Calculated properties

We ran r²SCAN on a neutral vacancy on the Si sublattice (VSi) in Th2SiGeO8 (I-4m2, no. 119) (pure-element reservoirs, 48-atom supercell) and found that its defect formation enthalpy ΔH_f is 16.27 eV.

We ran PBE+D3(BJ) on a free-standing 2D crystal of Sn2SSe3 (Pm, no. 6) (layer count 1) (remark: doubtful) and found that its ionisation energy is 6.10 eV.

When Sn6CuAu5 (P-3m1, no. 164) is calculated with PBEsol, the volume per atom is 21.8 Å³ per atom.

When zinc-blende SiGe (110) (F-43m, no. 216) (slab thickness 7.9 Å, H-passivated) is calculated with PET-MAD-S 1.6 (machine-learned potential), the excess energy per unit surface area vs. the bulk and free H2 molecules is 0.316 J m-2.

Experiment gives TaC (Fm-3m) a work function of 3.8 eV. When zinc-blende TaC (110) (slab thickness = 13.6 Å) is calculated with LDA, the work function is 4.39 eV.

We ran LDA on SnGe2N4 (Imma) and found that its volume per atom is 10.7 Å³ per atom.

We ran PBE on defect chalcopyrite Ga2ZnSe4 and found that its hole effective mass m_h* harmonically averaged over directions is 0.299 m0.

We ran PBE on Cu3Au-type Au3Pd (111) (slab thickness = 4.7 Å) and found that its mean nearest-neighbour (NN) spacing is 2.843 Å, its film thickness (nucleus to nucleus) is 2.504 Å and its minimum atomic pair distance r_min is 2.843 Å.

We ran PBE+D3(BJ) on In4CdAs4S (11-20) (R3m, no. 160) (slab thickness = 4.3 Å) and found that its ionisation energy is 5.19 eV.

In experiments on MgO (Fm-3m), the ionisation energy is 6.7 eV (MIES). We ran PBEsol on h-MgO (11-20) (P6_3/mmc, no. 194) (slab thickness = 7.0 Å) and found that its ionisation energy is 5.35 eV.

When NiFe (P4/mmm) is measured, the volume is 11.49 Å³/atom (diffraction). When L10 NiFe is calculated with revPBE, the volume per atom is 11.6 Å³ per atom.

We ran revPBE on the (100) surface of TaVO5 (Pmn21) (3.8 Å film) and found that its CBM depth below vacuum is 4.38 eV.

When Co2BrCl5 (Amm2) is calculated with HSE06, the calculated energy band gap is 2.66 eV.

When ZnHgTe2 (R3m, no. 160) is calculated with PBE, the lattice constant a is 4.536 Å, the lattice parameter c is 22.28 Å, the D_calc is 6.539 g/cm³, the mean nearest-neighbour (NN) spacing is 2.732 Å and the minimum atomic pair distance r_min is 2.674 Å.

We ran PBE+D3(BJ) on a free-standing 2D crystal of HfTe2 (P-3m1, no. 164) (layer count 1) and found that its cleavage energy is 0.52 J m-2.

We ran PBEsol on Cu3KO2 (R-3m, no. 166) and found that its lattice constant a is 6.146 Å and its lattice parameter c is 9.002 Å.

When GeHfO4 (010) (P2_1/m, no. 11) (slab thickness = 5.8 Å) is calculated with HSE06@PBE, the CBM depth below vacuum is 2.83 eV.

We ran PBE on TaHfSe3Te (Pm, no. 6) and found that its near-Fermi-level density of states (DOS, window half-width ≈ 0.4 eV) is 0.416 states/eV per atom.

Measurements on NiI2 (R-3m) find a band gap of 1.58 eV (7 K, photocurrent spectroscopy). We ran r2SCAN+rVV10 on CdCl2-type NiI2 (R-3m) and found that its calculated max. energy gap near E_F is 1.062 eV and its calculated gap between the highest occupied and lowest unoccupied levels is 1.062 eV.

We ran PBEsol on Al2InGa3Sb6 (P31m) (remark: doubtful: the k-mesh, or the interpolation on it, may be too coarse) and found that its VRH shear modulus G is 23.65 GPa, its E_VRH is 61.30 GPa, its polycrystalline Poisson's ratio ν (Hill average) is 0.296, its estimated Vickers hardness (empirical correlation) is 3.571 GPa, its polycrystalline longitudinal sound velocity is 3.974 km/s and its aggregate shear-wave velocity V_S is 2.140 km/s.

Experiment gives Co (fcc, Fm-3m) a work function of 5 eV. When fcc Co (111) (slab thickness = 4.0 Å) is calculated with PBE, the work function is 3.36 eV.

When delta-TiH2 (110) (Fm-3m, no. 225) (slab thickness = 9.3 Å) is calculated with RPBE, the near-Fermi-level density of states (DOS, window half-width ≈ 0.2 eV) is 0.552 states/eV per atom.

We ran PBEsol on the (100) surface of T′-La2CuO4 (I4/mmm) (7.9 Å film) and found that its mean nearest-neighbour (NN) spacing is 2.133 Å, its film thickness (nucleus to nucleus) is 6.049 Å and its minimum atomic pair distance r_min is 1.869 Å.

Measurements on GaS (beta-GaS, hexagonal layered, P63/mmc) find a band gap of 2.44 eV (few layers, 10.3 nm, spectroscopic imaging ellipsometry). When a sheet of beta-GaS (P63/mmc) (1 layer) is calculated with HSE06, the calculated energy band gap is 3.36 eV.